First-principles data

Task: estimate the PBEsol result for Sn [P4/nmm, #129] (+2% strain applied along the [001] axis).
Answer: lattice parameter a 4.080 Å, unit-cell parameter c 3.166 Å, volumetric mass density 7.482 g/cm^3, mean nearest-neighbor separation 3.138 Å, shortest Sn nearest-neighbour distance 3.138 Å and longest Sn bond length in the first coordination shell 3.166 Å
In the lab, unstrained Sn (white tin, I41/amd) shows a density of 7.28 g/cm³ (293 K).

Task: estimate the PBEsol result for GeSi4 [R3m].
Answer: calculated bandgap 0.42 eV
As measured, Si0.8Ge0.2 (alloy, amorphous) has an optical gap of 1.62 eV (film, hydrogenated (a-Si1-xGex:H), glow discharge).

Task: estimate the PBEsol result for ScInAl2N4 [P3m1] (-2% biaxial strain in the (10-10) plane).
Answer: average volume per atom 12.3 Å3/atom

Task: estimate the rev-vdW-DF2 result for olivine LiFePO4 (remark: not the ground state; doubtful: it includes the strain energy of another functional's geometry).
Answer: formation energy from the elements -2.07 eV per atom
Measurements on LiFePO4 (Pnma) find a formation enthalpy of -1616 kJ/mol, or -2.393 eV/atom (high-temperature drop calorimetry).

Task: estimate the PBEsol result for beta-Si3N4 [P6_3/m, #176] ((10-10) biaxial strain, ε∥ = -2.4%, ε⊥ = 0).
Answer: calculated bandgap 4.50 eV
Measurements on unstrained Si3N4 (amorphous) find a band gap of 5.0 eV (stoichiometric).

Q: What does PBE0 give for LiOH [R3m, #160]?
A: The calculated direct gap Eg,dir is 7.511 eV.

Task: estimate the PBE result for MgGeZnO3 [P3m1, #156].
Answer: hole effective mass mh* harmonically averaged over directions 4.572 mₑ

Q: What does revPBE give for SnSi2Ge3 [P3m1, #156] (+1% strain applied along the [0001] axis)?
A: The calculated bandgap is 0.00 eV.